DFT results

A neutral La-site vacancy (V_{La}) in AuCu3-type LaPd₃ (32-atom cell) was studied in SCAN (remark: doubtful), where its density of states within about 0.4 eV of the Fermi level equals 0.425 states/eV per atom.
Within DFT (PBEsol), B1 lithium chloride is found to have a highest zone-centre vibration of the computed cell of 247.4 cm⁻¹.
Within HSE06@PBE, the (112̄0) surface plane of CuPt-ordered In₀.₅Ga₀.₅P (6.1 Å film) is found to have an ionization energy of 5.71 eV.
A sheet of In4Ga2Se5S was studied in DFT (PBEsol), where its lattice constant a equals 3.877 Å, its lattice constant b equals 20.18 Å and its height between the outermost atoms equals 5.339 Å.
Within DFT (PBE), the (001) surface plane of ScLuO₃ (C2/m, no. 12) (5.9 Å film) is found to have an electron affinity of 2.23 eV.
Within DFT (PBE), the (112̄0) surface plane of SnGe₂Se₂Te (P3m1, no. 156) (4.1 Å film) is found to have a mean distance to the nearest neighbour of 2.674 Å, a distance between the film's outermost nuclei of 2.037 Å and a shortest distance between two atoms of 2.615 Å.
The (100) surface of PbGeSSe (Pmn21) (8.1 Å film) was studied in DFT (PBEsol), where its ionization energy equals 4.65 eV.
ordered Cd₀.₂₅Zn₀.₇₅S (P3m1, no. 156) was studied in DFT (PBEsol), where its lattice constant a equals 3.856 Å and its lattice constant c equals 12.76 Å.
Within DFT-LDA, an Al dopant on a Si site (Al_{Si}) in sinoite (disilicon dinitride oxide) (1 in 12) (remark: doubtful) is found to have a net spin moment of the cell of 0.000 μB and a largest spin moment on one atom of 0.000 μB.
Within DFT (PBEsol), a Fe dopant on a vanadium site (Fe_{V}) in a sheet of V₂CO₂ (1 in 8) (remark: doubtful) is found to have a work function of 5.73 eV.
Within DFT (PBE), a nanosheet of PbS (lead(II) sulfide) is found to have an electron affinity of 2.85 eV.
Within r2SCAN meta-GGA, AgCu₂Al₃ (P2/m, no. 10) is found to have a density of states within about 0.4 eV of the Fermi level of 0.295 states/eV per atom.
Within PET-OMAD-S (machine-learned potential), neutral antisite C on the N sublattice (C_{N}) in Nb₂CN (Pmmn, no. 59) (32-atom cell, from the pure elements) is found to have a formation energy of 1.08 eV.
The (010) surface plane of SnGe₂N₄ (P2₁/m, no. 11) (4.8 Å film) was studied in HSE06@PBE, where its calculated band gap equals 0.92 eV.
The (11-20) surface of BaSb2O6 (P-31m) (5.4 Å film) was studied in DFT (PBE), where its ionization energy equals 6.23 eV.
The (001) surface plane of KFeCl₃ (Pnma, no. 62) (7.1 Å film) was studied in DFT (PBEsol), where its net magnetic moment equals 0.80 μB/atom.
Within DFT (PBEsol), a (110)-cut slab of In (indium) (about 10 Å thick, with Au for the outermost In) is found to have a density of states within about 0.2 eV of the Fermi level of 0.332 states/eV per atom.
The (112̄0) surface plane of GaInPSb (R3m, no. 160) (8.5 Å film) was studied in DFT (PBEsol), where its electron affinity equals 3.96 eV.
Experimentally, bulk TaNO (C2/m) has an optical gap of 2.15 eV (roughly, at an unstated temperature). Within DFT (PBE), the (001) surface of TaNO (C2/m) (19.2 Å film) is found to have a calculated band gap of 1.74 eV.
rock-salt tantalum monocarbide (Fm3̄m, no. 225) was studied in DFT-LDA, where its density of states within about 0.2 eV of the Fermi level equals 0.320 states/eV per atom and its mean Fermi velocity equals 9.505 10⁵ m/s.
Pt substituting for Co in CsCl-type CoSi (Pm-3m) (25% Pt) was studied in r2SCAN meta-GGA, where its net spin moment of the cell equals 2.782 μB and its largest spin moment on one atom equals 0.926 μB.
Bi₂Sb₂STeSe₄ (Pm, no. 6) was studied in PET-OMAD-S+D3(BJ) (machine-learned potential), where its volume equals 26.2 Å³/atom.
SnPb₃I₈ (P3̄m1, no. 164) was studied in DFT-LDA, where its mean electron effective mass equals 0.28 m_e.
Within MACE-MPA-0 (machine-learned potential), CoAg (P6̄m2, no. 187) is found to have a lowest optical phonon at the zone centre (negative if imaginary) of 82.48 cm⁻¹.